First-principles data

HSE gives PbF2 (No. 186) a calculated minimum vertical gap between the valence and conduction bands of 5.92 eV, a ρ_calc of 7.71 g/cm^3 and a ΔE vs. competing phases of 55 meV per atom. In experiments on PbF2 (Fm-3m), the band gap is 5.84 eV (298 K, reflectance). In experiments on PbF2 (phase not stated), the density is 8.24 g/cm³ (298 K).
HSEsol gives Cs2NaP7 (No. 1) a calculated minimum vertical gap between the valence and conduction bands of 2.94 eV, a ρ_calc of 2.43 g/cm^3 and a ΔE vs. competing phases of 43 meV per atom.
HSE gives AgCoS2 (No. 194) a calculated minimum vertical gap between the valence and conduction bands of 2.24 eV.
HSE predicts that Be(BF4)2 (I-42d) has a calculated minimum vertical gap between the valence and conduction bands of 10.71 eV.
HSE predicts that ScGaTa2O8 (No. 115) has a calculated minimum vertical gap between the valence and conduction bands of 4.33 eV, a ρ_calc of 6.63 g/cm^3 and a ΔE vs. competing phases of 41 meV per atom.
HSEsol gives Ag2SiP2 (No. 122) a calculated minimum vertical gap between the valence and conduction bands of 0.42 eV, a ρ_calc of 5.68 g/cm^3 and a ΔE vs. competing phases of -15 meV per atom.
r²SCAN predicts that NaLa2VO6 (P21/c) (no spin) has a calculated minimum vertical gap between the valence and conduction bands of 2.41 eV.
HSEsol predicts that KNa2Zn3Sb3 (No. 8) has a calculated minimum vertical gap between the valence and conduction bands of 1.26 eV and a ρ_calc of 4.19 g/cm^3.
HSE predicts that SrCd2As2 (P-3m1) has a calculated minimum vertical gap between the valence and conduction bands of 0.93 eV.
HSE gives SrBi2Te4 (R-3m) a calculated minimum vertical gap between the valence and conduction bands of 1.31 eV.
HSE gives NaZn2AlO4 (No. 82) a calculated minimum vertical gap between the valence and conduction bands of 4.01 eV, a ρ_calc of 4.26 g/cm^3 and a ΔE vs. competing phases of 72 meV per atom.
HSE predicts that PdCl3 (No. 148) has a calculated minimum vertical gap between the valence and conduction bands of 1.65 eV.
GGA-PBE predicts that LuAuO2 (P63/mmc) has a calculated minimum vertical gap between the valence and conduction bands of 2.63 eV.
r2SCANh gives Li2ZnSiS4 (I-4) a calculated minimum vertical gap between the valence and conduction bands of 4.53 eV and a ρ_calc of 2.53 g/cm^3.
HSE gives AgAs (P212121) a calculated minimum vertical gap between the valence and conduction bands of 0.75 eV.
HSEsol predicts that alpha-HgS has a calculated minimum vertical gap between the valence and conduction bands of 2.38 eV, a ρ_calc of 8.09 g/cm^3 and a ΔE vs. competing phases of 18 meV per atom. Experimentally, it has a band gap of 2.1 eV (cinnabar (alpha), direct) and a density of 8.1 g/cm³ (trigonal, red, 293 K).
HSE gives anhydrite-type NaClO4 a calculated minimum vertical gap between the valence and conduction bands of 8.37 eV.
rVV10 predicts that CuScP2Se6 (No. 146) has a calculated minimum vertical gap between the valence and conduction bands of 1.41 eV.
r2SCAN+rVV10 gives Tl2ReCl6 (No. 225) a calculated minimum vertical gap between the valence and conduction bands of 1.96 eV.
r2SCAN+rVV10 gives In2TeSe2 (No. 109) a calculated minimum vertical gap between the valence and conduction bands of 1.76 eV.
r2SCAN+U predicts that FeTaO4 (I41md) has a calculated minimum vertical gap between the valence and conduction bands of 2.60 eV.
HSE gives ZnHfO3 (R-3) a calculated minimum vertical gap between the valence and conduction bands of 5.99 eV.
r²SCAN gives BaSrMgIrO6 (No. 216) a calculated minimum vertical gap between the valence and conduction bands of 0.58 eV.
HSE predicts that plumboselite (Pb3O2(SeO3)) has a calculated minimum vertical gap between the valence and conduction bands of 3.58 eV.